DFT results

With PET-OMat-S (machine-learned potential), we obtain for Cu2Co2TiSnSe8 (No. 12) a bulk modulus of 73 GPa.
With DFT-r2SCAN, we obtain for Ta2WMn (No. 123) a bulk modulus of 252 GPa.
Calculations on V8N (No. 136) with DFT-PBEsol yield a bulk modulus of 218 GPa.
With DFT-PBEsol, we obtain for ordered W0.5Mo0.5Pt2 (No. 123) a bulk modulus of 290 GPa.
Calculations on In6AlP5Sb2 (No. 160) with MACE-MPA-0 (machine-learned potential) yield a bulk modulus of 57 GPa.
With MACE-MPA-0 (machine-learned potential), we obtain for LaZnAl (No. 12) a bulk modulus of 54 GPa.
With MACE-MPA-0 (machine-learned potential), we obtain for SrMoF6 (Fm-3m) a bulk modulus of 49 GPa.
Calculations on ordered Ta1.5Nb0.5Mo (No. 123) with PET-OMat-S (machine-learned potential) yield a bulk modulus of 205 GPa.
With PET-OMat-S (machine-learned potential), we obtain for Ir5RhCo10 (No. 21) a bulk modulus of 147 GPa.
Calculations on Sb2SeTe2 (No. 12) with PET-OMAD-S+D3(BJ) (machine-learned potential) yield a bulk modulus of 46 GPa. Experimentally, Sb2SeTe2 (R-3m) has a bulk modulus of 44 GPa (powder, high-pressure X-ray diffraction).
With DFT-PBEsol, we obtain for MgLaPt4Al2 (No. 166) a bulk modulus of 133 GPa.
With PET-OMAD-S (machine-learned potential), we obtain for Rh3In4 (No. 166) a bulk modulus of 131 GPa.